NaSc(SeO3)2 (Pnma): theory against experiment

### Volume
| source | value | notes |
|---|---|---|
| rVV10 | 14.61 Å³/atom | calculated |
| PBE0 | 14.54 Å³/atom | calculated |
| SCAN | 14.18 Å³/atom | calculated |
| DFT (LDA) | 13.49 Å³/atom | calculated |
| BLYP | 15.68 Å³/atom | calculated |
| DFT-PBEsol | 14.25 Å³/atom | calculated |
| PET-MAD-S 1.6 (machine-learned potential) | 14.29 Å³/atom | calculated |
| r2SCAN+D3 | 14.03 Å³/atom | calculated |
| r2SCAN+rVV10 | 14 Å³/atom | calculated |
| DFT-PBE | 15.07 Å³/atom | calculated |
| HSEsol | 13.99 Å³/atom | calculated |
| DFT (r2SCAN) | 14.33 Å³/atom | calculated |
| hybrid DFT (HSE06) | 14.57 Å³/atom | calculated |
| revPBE | 15.8 Å³/atom | calculated |
| lab | 14.24 Å³/atom | 298 K, diffraction |

### Band gap
| source | value | notes |
|---|---|---|
| PBE0 | 6.22 eV | calculated |
| DFT-PBE | 3.89 eV | calculated |
| LC-ωPBE, on the r2SCAN structure | 10.84 eV | calculated |
| LAK, on the r2SCAN structure | 4.41 eV | calculated |
| HLE17, on the r2SCAN structure | 4.35 eV | calculated |
| mBJ | 5.01 eV | calculated |
| DFT (LDA) | 3.71 eV | calculated |
| r2SCAN0, on the r2SCAN structure | 6.39 eV | calculated |
| optB88-vdW | 3.79 eV | calculated |
| G0W0 from r2SCAN, plus r2SCAN's shift by spin-orbit coupling, on the r2SCAN structure | 6.62 eV | calculated |
| DFT-PBEsol | 3.81 eV | calculated |
| GLLB-SC, on the r2SCAN structure | 6.49 eV | calculated |
| TASK, on the r2SCAN structure | 4.94 eV | calculated |
| hybrid DFT (HSE06) | 5.38 eV | calculated |
| lab | 5.5 eV | optical gap, 298 K, UV-vis diffuse reflectance |